Compound  Space group  Case  expt.  Functional  Mean atomic volume [Å^3/atom]
Mg3Cd2HgTe6  Cm  +3% uniaxial strain along [100]  -  DFT-HSE06  34.9
monoclinic Sn₂HfH₈  No. 12  -  -  rev-vdW-DF2  11.3
triclinic Ta₂P₂SO  No. 2  -  -  DFT-PBEsol  15.0
rock-salt ScSe  Fm-3m  -4.5% biaxial strain in the (111) plane  unstrained ScSe (Fm-3m): volume 20.09 Å³/atom (diffraction)  SevenNet-0 (machine-learned potential)  20.0